Computed values

Within DFT-PBEsol, MgZnNF (P6̄m2, No. 187) is found to have a formation energy of -1.31 eV per atom.
YGa₃N₄ (Cmmm, No. 65) was studied in DFT (LDA) (remark: doubtful: it includes the strain energy of another functional's geometry), where its formation energy equals -0.70 eV per atom.
In₇NP₆ (Imm2, No. 44) was studied in DFT (LDA), where its formation energy equals -0.17 eV per atom.
Within r2SCAN+SOC, VRuN (I-4m2) (remark: doubtful: it includes the strain energy of another functional's geometry) is found to have a formation energy of -0.40 eV per atom.
disilver selenide (Ag₂Se) (Cmce, No. 64) was studied in MACE-MPA-0 (machine-learned potential), where its formation energy equals -0.04 eV per atom. Experiment gives Ag2Se (P212121) a formation enthalpy of -9 kcal/mol (298 K).
V₂IrNiSi₂ (R3m, No. 160) was studied in DFT-PBE (remark: doubtful: it includes the strain energy of another functional's geometry), where its formation energy equals -0.44 eV per atom.
Within MACE-MPA-0 (machine-learned potential), Ti₃Mo₃CN₅ (P3m1, No. 156) is found to have a formation energy of -0.93 eV per atom.
Within DFT-r2SCAN, TiTaSi₂ (P6̄m2, No. 187) is found to have a formation energy of -0.36 eV per atom.
CdCr₂Te₄ (Fd3̄m, No. 227) was studied in DFT (LDA) (remark: doubtful: it includes the strain energy of another functional's geometry), where its formation energy equals -0.08 eV per atom.
PdPtSbNa (P3m1, No. 156) was studied in PET-MAD-S 1.6 (machine-learned potential), where its formation energy equals -0.21 eV per atom.
Within PW91, ordered Hf₀.₂₅Ti₀.₇₅Si₀.₅Ge₀.₅ (Pm, No. 6) is found to have a formation energy of -0.65 eV per atom.
Within DFT-PBE, ScSbTe₃ (Cc, No. 9) is found to have a formation energy of -0.52 eV per atom.
Within DFT-PBEsol, TaMn2 (P63/mmc) is found to have a formation energy of -0.27 eV per atom. Experimentally, it has a formation enthalpy of -43.51 kJ/mol (C14 Laves, MgZn2-type, high-temperature direct synthesis calorimetry).
Pt4Sn3Si3 (P-6m2) was studied in vdW-DF-C09 (remark: doubtful: it includes the strain energy of another functional's geometry), where its formation energy equals -0.36 eV per atom.
Eu2HoTaO6 (P21/c) was studied in PBE+U, where its formation energy equals -3.60 eV per atom.
CoPt (Pm-3m) was studied in r2SCAN+rVV10, where its formation energy equals -0.04 eV per atom. In experiments on CoPt (P4/mmm), the formation enthalpy is -0.13 eV/atom (thermochemical compilation).